RbMnI3 (P-1), Br substituting for I (4-fold site), 1 in 18 / DFT-HSE06 / calculated widest gap near the Fermi level: 4.436 eV / calculated gap between filled and empty levels: 4.436 eV / net spin moment of the cell: 0.000 μB / largest spin moment on one atom: 4.594 μB
V2SiN2S2 (P-6m2), neutral S vacancy, 28-atom supercell / DFT-HSE06 (remark: doubtful) / calculated widest gap near the Fermi level: 0.225 eV / calculated gap between filled and empty levels: 0.225 eV
HfSiC2 (P6_3mc) / DFT-HSE06 / calculated widest gap near the Fermi level: 1.676 eV / calculated gap between filled and empty levels: 1.676 eV
Cs2Cd2SPo2 (C2/m) / DD-RSH-CAM / calculated widest gap near the Fermi level: 2.147 eV / calculated gap between filled and empty levels: 2.147 eV
Cs2CaCd2Te4 (C2/m), neutral Ca-on-Cd antisite, 36-atom supercell / r2SCAN+D3(BJ)-ATM / calculated widest gap near the Fermi level: 2.037 eV / calculated gap between filled and empty levels: 2.037 eV
thortveitite-type scandium pyrogermanate (C2/m), Nb at the Ge position, 1-in-6 replacement / DFT-HSE06 / calculated widest gap near the Fermi level: 4.318 eV / calculated gap between filled and empty levels: 1.704 eV / net spin moment of the cell: 1 μB / largest spin moment on one atom: 0.467 μB
MgZn7S4Se4 (P1), neutral Se vacancy (site 2 of 4), 32-atom cell / DFT (LDA) / calculated widest gap near the Fermi level: 1.802 eV / calculated gap between filled and empty levels: 1.802 eV
Ba4Au2AsP (P2/m), S at the P position, 1-in-4 replacement / r2SCAN+D3(BJ) / calculated widest gap near the Fermi level: 0.758 eV / calculated gap between filled and empty levels: 0.000 eV
Pb4SnSTe4 (Cm), Bi at the Te position (site 4 of 4), 1-in-12 replacement / rVV10 / calculated widest gap near the Fermi level: 0.459 eV / calculated gap between filled and empty levels: 0.000 eV
Sc2MnNiO6 (P2_1/c) / DFT-HSE06 (remark: not the ground state) / calculated widest gap near the Fermi level: 3.076 eV / calculated gap between filled and empty levels: 3.076 eV / largest spin moment on one atom: 3.005 μB
Y3Sc3In2N8 (P2/m) / DD-r2SCANH / calculated widest gap near the Fermi level: 1.924 eV / calculated gap between filled and empty levels: 1.924 eV
CdHg2ZnTe4 (P-4m2) / GW (G₀W₀@r2SCAN) / calculated widest gap near the Fermi level: 0.632 eV / calculated gap between filled and empty levels: 0.632 eV
LaLu2TaO7 (Cmcm), Nb at the Ta position, 1-in-4 replacement / DFT-HSE06 / calculated widest gap near the Fermi level: 4.786 eV / calculated gap between filled and empty levels: 4.786 eV
Cd3HgZn4Te8 (R3m) / DFT-HSE06 / calculated widest gap near the Fermi level: 1.186 eV / calculated gap between filled and empty levels: 1.186 eV
ferric phosphate (P-1), neutral O vacancy (site 3 of 4), 36-atom supercell / DFT-PBEsol / calculated widest gap near the Fermi level: 0.568 eV / calculated gap between filled and empty levels: 0.568 eV
Li2CoGeS4 (Pc), P at the S position (site 1 of 4), 1-in-16 replacement / r2SCAN50 / calculated widest gap near the Fermi level: 4.397 eV / calculated gap between filled and empty levels: 4.397 eV / net spin moment of the cell: 13 μB / largest spin moment on one atom: 2.749 μB
Ga4VO8 (C2/m), Si at the Ga position (4-fold site), 1-in-8 replacement / DFT-HSE06 (remark: doubtful) / calculated widest gap near the Fermi level: 1.306 eV
ilmenite zinc metastannate, Fe at the Zn position, 1-in-8 replacement / DFT-HSE06 (remark: doubtful) / calculated widest gap near the Fermi level: 1.721 eV; vs expt.: undoped ZnSnO3 (R-3): optical gap = 3.7 eV (at an unstated temperature, by optical absorption)
InAlB2N4 (Pmm2) / DFT-HSE06 / calculated widest gap near the Fermi level: 3.537 eV / calculated gap between filled and empty levels: 3.537 eV
CaMg2PAs (P3m1), neutral Ca vacancy, 45-atom cell / r2SCANh / calculated widest gap near the Fermi level: 1.873 eV / net spin moment of the cell: 2 μB / largest spin moment on one atom: 0.101 μB
Al4PAsSb2 (Amm2), C at the P position, 1-in-4 replacement / DFT-HSE06 / calculated widest gap near the Fermi level: 0.781 eV / calculated gap between filled and empty levels: 0.000 eV
magnesium metavanadate (C2/m), Ti at the vanadium position, 1-in-12 replacement / DFT-PBEsol (remark: doubtful: a label or description may not fit the structure that was computed) / calculated widest gap near the Fermi level: 2.306 eV / calculated gap between filled and empty levels: 0.160 eV
GeSi3C3Sn (C2), neutral Sn-on-Si antisite (next to 2 C), 32-atom supercell / HSEsol / calculated widest gap near the Fermi level: 0.765 eV / calculated gap between filled and empty levels: 0.765 eV
La2BiFeO6 (R3), neutral Cu interstitial, 30-atom cell / DFT-HSE06 / calculated widest gap near the Fermi level: 1.919 eV / calculated gap between filled and empty levels: 1.919 eV / net spin moment of the cell: 14 μB / largest spin moment on one atom: 4.164 μB